First-principles data

SiF4 [C2/c], -1% biaxial strain in the (001) plane by rVV10 => electron effective mass m* 0.62 m₀
MgTiRh4Zn2 [P4/mmm, no. 123], ordered P4/mmm structure with 67% unlike-atom pairs by DFT (r2SCAN) => volume per atom 13.8 Å³/atom
LaNiO3 [Imma, no. 74] by LAK => theoretical energy gap 0.00 eV [lab value: LaNiO3 (phase not stated): band gap 0 eV (metallic, no gap)]
CAl4F6O [R3m, no. 160] by rVV10 (remark: doubtful) => average F-site bond length (first coordination sphere) 1.695 Å
SrTi3O7 [P21/m, no. 11], uniaxial strain ε = +1% along [100] by AM05 => theoretical lowest direct band-gap energy E_dir 2.796 eV
TaGe2 [Pnma, no. 62] by SCAN => reflectivity at 589 nm 41.51 %, refractive index n (λ = 589 nm) 4.016, imaginary refractive index (589 nm) 1.518, refractive index n (λ = 193 nm) 1.656, imaginary refractive index (193 nm) 3.391
MgCdGe [F-43m] by DFT-PBEsol => lowest Γ-point phonon frequency excluding acoustic modes (imaginary reported as negative) 135.8 cm⁻¹
CdI2-type ZrSe2, under 0.5 GPa pressure by optB88-vdW => G_H 24.58 GPa, Young's modulus (Voigt–Reuss–Hill average) 60.90 GPa, elastic stiffness coefficient c11 117.9 GPa, elastic stiffness coefficient c12 26.40 GPa, elastic stiffness coefficient c13 12.99 GPa
PbCdTe2 [C2/m, no. 12] by DFT (r2SCAN) => theoretical density 7.597 g/cm³, mean NN distance 3.053 Å, a-axis length 7.704 Å, unit cell dimension b 13.43 Å, lattice constant c 7.686 Å, interaxial angle β in the conventional cell 108.5 °
SrRuO3 [Imma], +1% biaxial strain in the (010) plane by DFT (r2SCAN) => a-axis length 5.590 Å, unit cell dimension b 7.777 Å, lattice constant c 5.686 Å, theoretical density 6.360 g/cm³, mean NN distance 2.095 Å, minimum first-shell coordination distance d_min of Ru 1.977 Å [lab value: unstrained SrRuO3 (orthorhombic, Pnma): density 6.484 g/cm³]
AuIn4 [I41/a] by DFT-PBEsol => density of states within about 0.2 eV of the Fermi energy 0.410 states/eV per atom
PuRu [Pm-3m, no. 221], uniaxial strain ε = +2.4% along [110] by DFT-PBEsol (remark: doubtful) => theoretical energy gap 0.00 eV
Zr4RuPd [P4/mmm, no. 123] by mBEEF => density of states within about 0.2 eV of the Fermi energy 0.778 states/eV per atom
Au2InSeS2 [Cc, no. 9], in the Cu2InSeS2 lattice by vdW-DF-cx => density of states within about 0.4 eV of the Fermi energy 0.407 states/eV per atom
Nb3Ir2 [P4/mmm, no. 123], in the V3Ir2 lattice by SOGGA11 (remark: doubtful) => density of states within about 0.2 eV of the Fermi energy 0.802 states/eV per atom
Hf3Br2Cl4 [P3m1, no. 156], -0.75% biaxial strain parallel to (0001) by rev-vdW-DF2 => m_h* (harmonic average over directions) 0.546 m₀, elastic strain energy 1.510 meV per atom, average in-plane stress (tensile positive) -1.280 GPa
CuCd2AlTe4 [I-42m, no. 121] by PET-MAD-S 1.6 (machine-learned potential) => bulk modulus B 45 GPa
Sn3GePb10 [R3m, no. 160] by DFT-PBEsol => volume per atom 38.4 Å³/atom
Cs2LiYI6 [Fm-3m], -1% uniaxial strain along [110] by DFT (r2SCAN) => volume per atom 43.0 Å³/atom
Sc2Hf5ZrN8 [I4/mmm, no. 139] by r2SCAN-L => theoretical energy gap 0.00 eV
La4Ti3O12 [R-3, no. 148], +0.8% biaxial strain parallel to (0001) by DFT (r2SCAN) => a-axis length 5.610 Å, lattice constant c 26.04 Å, theoretical density 6.256 g/cm³, mean NN distance 2.030 Å, minimum first-shell coordination distance d_min of Ti 1.874 Å, maximum first-shell Ti–neighbour separation r_max 2.110 Å [lab value: unstrained La4Ti3O12 (12R, R-3): a = 5.551, c = 26.178 Å]
2H-WS2 [P63/mmc, no. 194], applied [11-20]–[1-100] shear of +1.2% by r2SCAN+rVV10 => theoretical energy gap 1.21 eV [lab value: unstrained WS2 (P63/mmc): band gap 1.4 eV (bulk, indirect)]
Rb2SrZn2S4 [C2/m, no. 12], in the Rb2CaZn2S4 lattice by SevenNet-0 (machine-learned potential) => bulk modulus B 33 GPa
Ruddlesden-Popper Ba2ZrO4 [I4/mmm], +4.5% shear strain between [001] and [100] by PBEsol+SOC (remark: doubtful) => m_h* (harmonic average over directions) 1.565 m₀
Mg2Cr2O7 [C2/m, no. 12], magnetic ordering: 120° spiral by BLYP+U => net magnetization 0.00 μB per atom
VMnFeAl [F-43m] by DFT (LDA) => volume per atom 11.2 Å³/atom
MnPd4Ag [P-1] by DFT (r2SCAN) => net magnetization 0.00 μB per atom
Sn2SSe [P-4m2, no. 115] by RPA@r2SCAN => formation energy -0.10 eV per atom
C10H6N2O4 [P-1, no. 2], under 1.5 GPa pressure by optPBE-vdW => volume per atom 9.4 Å³/atom [lab value: C10H6N2O4 (P-1) at ambient pressure: volume 10.78 Å³/atom (diffraction)]
SrCaAu2In8 [Pmm2] by mTASK => density of states within about 0.4 eV of the Fermi energy 0.348 states/eV per atom
CrPd2Ag [P4/mmm, no. 123], under 16 GPa pressure by OFR2 => net magnetization 0.84 μB per atom
MgO [Fm-3m] by hybrid DFT (HSE06) => theoretical energy gap 6.39 eV [lab value: band gap 7.6 eV]